Calculated properties

With Stillinger-Weber (force field), we obtain for Cd2HgSeTe2 [No. 44] a volume of 31.8 Å³ per atom.
With DFT (r2SCAN), we obtain for a (100) thin film of Cs2NF (film thickness ~7 Å, plane indexed on the ordered lattice, Na replacing the outermost Cs atoms) (remark: doubtful: the reference from which the result counts may be unsound) a work function of 1.31 eV.
With MS2, we obtain for fluorine-site sulfur in alpha-quartz-type beryllium fluoride (1 out of 18) a net spin moment of the cell of 1 μB and a largest spin moment on one atom of 0.481 μB.
With PET-MAD-S 1.6 (machine-learned potential), we obtain for NbVB4 [Immm] a shear modulus (Hill average) of 205.2 GPa, a Young's modulus (Hill average) of 469.8 GPa, a highest zone-centre vibration of the computed cell of 843.0 cm⁻¹, an energy of mixing from NbB2 and VB2 in the P6/mmm structure of 35.02 meV/atom, a Poisson's ratio (Hill average) of 0.145 and a longitudinal speed of sound in a polycrystal of 9.041 km/s.
Calculations on BiRuO3 [No. 161] with DFT-PBEsol yield a formation energy of -0.99 eV per atom.
With MACE-MPA-0 (machine-learned potential), we obtain for lanthanum-site indium in LaLuF6 [No. 10] (1 out of 4) a substitution energy of 6.39 eV.
With PBE+D3(BJ), we obtain for a freestanding sheet of gallium(II) sulfide an electron affinity of 3.71 eV.
With DFT-PBE, we obtain for Zn3CdS2Se2 [No. 6] a hole mass (harmonic mean over directions) of 0.272 m_e, a shear modulus (Hill average) of 24.66 GPa, a Young's modulus (Hill average) of 64.78 GPa, a highest zone-centre vibration of the computed cell of 277.2 cm⁻¹, an energy of mixing from Zn2SSe and Cd2SSe in the R3m structure of 31.82 meV/atom and a Poisson's ratio (Hill average) of 0.313.
Calculations on the (11-20) surface of CdZn4S4Se [R3m] (7.8 Å film) with DFT-PBE yield an ionization energy of 5.95 eV.
Calculations on the zinc metasilicate(100) surface [No. 12] (film 5.9 angstroms in thickness) with DFT (LDA) yield an electron affinity of 4.11 eV.
With DFT-PBEsol, we obtain for germanium-site gallium in α-quartz germania (16.7% Ga substitution) a net spin moment of the cell of 1 μB.
With DFT-PBEsol, we obtain for YAl2N3 [No. 36] a lattice constant a of 10.12 Å, a lattice constant b of 5.747 Å and a lattice constant c of 5.106 Å.
Calculations on a neutral tellurium antisite on the platinum site in maslovite (PtBiTe) (24-atom simulation cell) with DFT-PBEsol yield a density of states within about 0.4 eV of the Fermi level of 0.411 states/eV per atom.
With hybrid DFT (HSE06), we obtain for Mo2S3Te [No. 11] a calculated band gap of 0.91 eV.
With HSE06@PBE, we obtain for Ga3AlN4 [No. 156] a calculated smallest direct gap of 3.393 eV. As measured, Ga3AlN4 (alloy, P63mc) has a band gap of 3.95 eV (film, 106 nm, 300 K, spectroscopic ellipsometry).
With DFT (r2SCAN), we obtain for a neutral tin vacancy defect (next to 4 Sn) in Ge2Sn3 [No. 12] (30-atom simulation cell) a mean outward shift of the defect site's first shell of neighbours of -0.505 Å and a largest shift of a host atom of 0.612 Å.
With DFT-PBEsol, we obtain for YSc7N8 [No. 10] a calculated gap between filled and empty levels of 0.000 eV.
With PET-MAD-S 1.6 (machine-learned potential), we obtain for the (110) surface of galena (PbS) [Fm-3m] (4.2 Å film) a surface energy of 0.22 J/m².
Calculations on the SnSi2Ge3(100) surface [No. 119] (film thickness: 8.1 Å, termination: H) with PET-OMat-S (machine-learned potential) yield a surface energy relative to the bulk and H2 molecules of 0.178 J/m².
With DFT-PBEsol, we obtain for a neutral silicon vacancy defect (site 3 of 3) in Ge3Si3N8 [No. 6] (28-atom simulation cell) a net spin moment of the cell of 4 μB.
With DFT-PBEsol, we obtain for cadmium-site copper (site 2 of 2) in MgCd2HgTe4 [No. 8] (12.5% Cu substitution) a lattice constant a of 16.93 Å, a lattice constant b of 4.542 Å, a lattice constant c of 7.850 Å, a mean distance from the doped site to its 4 nearest neighbours of 2.582 Å and a change in volume per atom of -2.256 %.
Calculations on a neutral Cs vacancy in Cs2ReCl6 [Fm-3m] (36-atom cell, from the pure elements) with DFT (r2SCAN) yield a formation energy of 5.03 eV.
Calculations on the iron(111) surface [No. 225] (film 9.8 angstroms in thickness) with DFT-PBE (remark: doubtful) yield a work function of 5.17 eV. In experiments on Fe (Im-3m), the work function is 4.81 eV ((111) face).
Calculations on the Cd2MgSeTe2(11-20) surface [No. 156] (film 4.5 angstroms in thickness) with DFT-PBE yield an electron affinity of 3.53 eV.